Simulation summary

With DFT (PBE), we obtain for Hf3 Pd2 Si3 [Cmcm] (on the lattice of Hf3Ni2Si3) a density of states within about 0.4 eV of the Fermi level of 0.364 states/eV per atom. Calculations on a sheet of PtSe2 (on the lattice of HfSe2) with DFT (PBEsol) yield a lowest optical phonon at the zone centre (negative if imaginary) of 178.3 cm⁻¹. Calculations on SrInGe [Pnma] with PBE+D3(BJ) yield a volume of 27 Å³/atom. With r2SCAN meta-GGA, we obtain for Mo2VN3 [Cmc21] a formation energy of -0.7 eV/atom. With revPBE, we obtain for BaCo2SbAsO8 [R3] (on the lattice of BaCo2AsPO8) a density of states within about 0.4 eV of the Fermi level of 0.332 states/eV per atom, a spin polarisation near the Fermi level of -96.04 % and a largest spin moment on one atom of 2.568 μB. As measured, unstrained LaB6 (Pm-3m) has a Debye temperature of 438 K (calorimetric). With SevenNet-l3i5 (machine-learned potential), we obtain for LaB6 [Pm-3m] (on the lattice of YB6) a longitudinal speed of sound in a polycrystal of 8.144 km/s, a transverse speed of sound in a polycrystal of 4.312 km/s and an elastic Debye temperature of 669.3 K. Calculations on Br1 Cs3 I2 [I4/mmm] (-2.25% biaxial strain in the (001) plane) with DFT (PBEsol) yield a strain normal to the (001) plane of 0.480 %. With HSEsol, we obtain for ordered Mg$_{0.2}$Cd$_{0.8}$Se$_{0.4}$Te$_{0.6}$ [I$\bar{4}$m2] (+1.5% uniaxial strain along [110]) a calculated band gap of 1.5 eV. Calculations on B1 cesium fluoride (at 2 GPa) with HSE06@PBE yield a calculated smallest direct gap of 7.619 eV. Experimentally, unstrained GeBiSbTe4 (trigonal, R-3m) has a band gap of 0.2 eV. With DFT-LDA, we obtain for GeBiSbTe4 [P2/m] (+1% biaxial strain in the (100) plane) a calculated band gap of 0.0 eV. Calculations on ordered W$_{0.375}$Mo$_{0.625}$N [P$\bar{6}$m2] with optB88-vdW yield a calculated band gap of 0.0 eV. With DFT-LDA, we obtain for zinc-blende SiGe [F-43m] a shear modulus (Hill average) of 62.59 GPa, a Young's modulus (Hill average) of 151.1 GPa, an energy relative to the Pmm2 structure of 7.77 meV/atom, a Poisson's ratio (Hill average) of 0.207 and a Vickers hardness (empirical estimate) of 9.451 GPa. Calculations on Mo1 O9 W2 [Cmmm] (-0.75% uniaxial strain along [010]) with vdW-DF2 (remark: doubtful: the gap is so narrow that the bands may be inverted) yield a hole mass (harmonic mean over directions) of 1.932 m_e. Experimentally, FeCl2 (R-3m) has a volume of 21.91 Å³/atom (diffraction). Calculations on ferrous chloride [P4$_{2}$/mnm] with DFT (PBE) (remark: not the ground state) yield a volume of 21 Å³/atom. With PET-OMAD-S (machine-learned potential), we obtain for ordered Ge$_{0.75}$Si$_{0.25}$ [P$\bar{4}$m2] a volume of 22 Å³/atom. Calculations on Cl3 H1 Rb4 [P4/mmm] with PET-MAD-S 1.6 (machine-learned potential) yield a lowest optical phonon at the zone centre (negative if imaginary) of 29.97 cm⁻¹.